Computed values

formula	symmetry	system	experimental value	theory	result
CaGdO2	R-3m	(10-14) surface	-	r²SCAN	WF 2.97 eV
(N3S4)(NO3)	P2_1/c	(101) surface	-	r²SCAN+rVV10	surface formation energy 0.29 J/m2
ErRhPb	P-62m	-	-	r²SCAN	E_form -0.76 eV atom⁻¹
Mg2VO3	P-3m1	neutral V vacancy, V-rich	-	r²SCAN+U	E_form 1.16 eV
Cs3In2I7	I4/mmm	neutral missing I atom, at the I-rich extreme	-	r²SCAN+rVV10	E_form 1.35 eV
Be15MoS16	I-42m	-	-	r²SCAN	density 2.57 g/cm³; decomposition energy ΔEd (compound minus competing phases) 114 meV per atom; cohesion energy 4.50 eV atom⁻¹
Y5S6	C2/m	-	-	r²SCAN	E_form -2.37 eV atom⁻¹
PtSn11O24	Pmmm	-	-	HSE06	calculated Eg 2.57 eV
Ga2SeS2	I4_1md	-	-	r²SCAN+rVV10	mean atomic volume 24.3 Å3/atom
rock-salt yttrium antimonide	Fm-3m	-	-	r²SCAN+rVV10	shear modulus 41 GPa; Young's modulus 102 GPa
MgCN2	R-3m	-	-	r²SCAN+rVV10	compression modulus 109 GPa
La2O(CN2)2	C2/c	-	-	derived from HSE06, and from the study of self-trapping (r²SCAN+rVV10, with the carrier's self-interaction removed), with any spin-orbit correction	calculated band gap (including any spin-orbit correction) minus the self-trapped hole level depth 3.44 eV
niobium dioxide (NbO2)	P2_1/c	-	NbO2 (I41/a): volume 11.72 Å³/atom (diffraction)	r²SCAN	mean atomic volume 11.7 Å3/atom
Ag16CdGa8Al7Te32	I-4	-	-	r²SCAN+rVV10	mean atomic volume 30.4 Å3/atom
CoSn2	I4/mcm	-	-	r²SCAN	E_form 0.12 eV atom⁻¹
CsCrV2O7	P2/c	-	-	r²SCAN+U	calculated direct gap Eg^dir 1.89 eV